monoclinic La3SbSe6 (Pm, no. 6)
functional: r2SCAN+D4
V/N: 34.4 Å³/atom

trigonal Mo2Rb3Cl9 (P-3m1, no. 164)
functional: r2SCAN+U
V/N: 28.1 Å³/atom
experimental value: Mo2Rb3Cl9 (P63/mmc): volume 27.00 Å³/atom (diffraction)

CsYCdSe3 (Cmcm)
functional: HSEsol
V/N: 30.8 Å³/atom
experimental value: volume 30.91 Å³/atom (153 K, diffraction)

γ-Ca3P2O8
functional: DFT (r2SCAN)
V/N: 11.4 Å³/atom
experimental value: volume 11.42 Å³/atom (diffraction)

Ba2H4P2O6(HPO3) (P1), no spin
functional: DFT (r2SCAN)
V/N: 13.9 Å³/atom

hexagonal BiCaK (P63/mmc, no. 194)
functional: r2SCAN+rVV10
V/N: 33.1 Å³/atom

CsNbI4Cl2 (I-4m2)
functional: HSEsol
V/N: 43.1 Å³/atom

cubic Ru2MgSb (Fm-3m, no. 225)
functional: DFT (r2SCAN)
V/N: 15.3 Å³/atom

triclinic CoCs3Se3 (P-1, no. 2)
functional: r2SCAN+rVV10
V/N: 35.9 Å³/atom

cubic Li3SF (Pm-3m, no. 221)
functional: DFT (r2SCAN)
V/N: 11.3 Å³/atom

triclinic Fe3CoLi3O8 (P1, no. 1)
functional: r2SCAN+U
V/N: 11.9 Å³/atom

rhombohedral AlAgS2 (R-3m, no. 166)
functional: r2SCAN+rVV10
V/N: 17.2 Å³/atom
experimental value: AlAgS2 (P3m1): volume 18.14 Å³/atom (diffraction)

L10 InMg
functional: DFT-PBE
V/N: 23.6 Å³/atom
experimental value: volume 23.03 Å³/atom (diffraction)

monoclinic GeC3P (C2/m, no. 12)
functional: r2SCAN+rVV10
V/N: 15.7 Å³/atom

orthorhombic PtK2Sb2 (Cmcm, no. 63)
functional: DFT (r2SCAN)
V/N: 32.7 Å³/atom

monoclinic AgTe3 (P21/c, no. 14)
functional: DFT (r2SCAN)
V/N: 34.0 Å³/atom
experimental value: AgTe3 (R3m): volume 28.44 Å³/atom (diffraction)

Tl3GdO4 (R-3m)
functional: DFT (r2SCAN)
V/N: 17.1 Å³/atom

cubic ReVAc2O6 (Fm-3m, no. 225)
functional: DFT (r2SCAN)
V/N: 13.0 Å³/atom

monoclinic TiCaO3 (P21/c, no. 14)
functional: DFT (r2SCAN)
V/N: 12.8 Å³/atom
experimental value: TiCaO3 (Pnma): volume 11.18 Å³/atom (diffraction)

Li2FeSiO4 (P2/c)
functional: r2SCAN+U
V/N: 8.5 Å³/atom
experimental value: Li2FeSiO4 (Pmn21): volume 10.44 Å³/atom (diffraction)

monoclinic InCsTe2 (C2/c, no. 15)
functional: r2SCAN+rVV10
V/N: 42.9 Å³/atom

tetragonal BiLuO2I2 (P4mm, no. 99)
functional: r2SCAN+rVV10
V/N: 23.7 Å³/atom

orthorhombic W5Ta3B7 (Amm2, no. 38)
functional: DFT (r2SCAN)
V/N: 11.2 Å³/atom

trigonal ZrCoSe2I2 (P-3m1, no. 164)
functional: r2SCAN+rVV10
V/N: 27.8 Å³/atom